Within BEEF-vdW, with its ensemble's spread, L12 Rh3Ta [Pm-3m, No. 221] is found to have a ΔHf of -0.59 eV per atom.
double perovskite WMgBa2O6 [Fm-3m, No. 225] was studied in HSE06+D3, where its static dielectric constant equals 19.5. Measurements on it find a static permittivity of 19 (complex perovskite, at microwave frequency).
Within HSEsol, zincblende MgS is found to have an a-axis length of 5.634 angstrom. In experiments on it, a = 5.62 Å (zincblende).
Within revPBE+D3, InAs (indium arsenide) is found to have a ΔHf of -0.13 eV per atom. As measured, InAs (F-43m) has a formation enthalpy of -0.3 eV/atom.
Within r²SCAN+rVV10, rhombohedral Bi2Te3 is found to have a ΔHf of -0.27 eV per atom. Experiment gives it a formation enthalpy of -17.9 kcal/mol (298 K, EMF).
orthorhombic Cr7C3 was studied in B3LYP, where its ΔHf equals 0.28 eV per atom. When it is measured, the formation enthalpy is -149.2 kJ/mol (298 K, adiabatic oxygen combustion calorimetry).
Within vdW-DF3-opt2, CuBiOSe [P4/nmm, No. 129] is found to have a C33 of 96.3 GPa, a C44 of 29.7 GPa and a C66 of 42.7 GPa.
rutile FeF2 [P42/mnm, No. 136] was studied in r²SCAN+D3 (remark: D3 may have made this false), where its μ_spin(Fe) equals 3.39 Bohr magnetons. In experiments on it, the ordered moment is 4.05 μB (for Fe, at a low temperature).
tetragonal zircon VBiO4 was studied in revPBE, where its bulk modulus equals 98 GPa. In experiments on VBiO4 (C2/c), the bulk modulus is 150 GPa.
WCl6 [R-3] was studied in vdW-DF3-opt2, where its a-axis length equals 6.020 angstrom and its c-axis length equals 16.523 angstrom. As measured, it has a = 6.088, c = 16.68 Å (α).
Within RPBE, NdAlO3 (neodymium aluminum oxide) [R-3c, No. 167] (remark: of the electrons alone, at long wavelengths) is found to have an optical index n of 2.13 and a Δn of 0.0335.
bixbyite In2O3 [Ia-3] was studied in revTPSS, where its volume equals 13.3 Å³/atom. In the lab, it shows a volume of 12.94 Å³/atom (diffraction).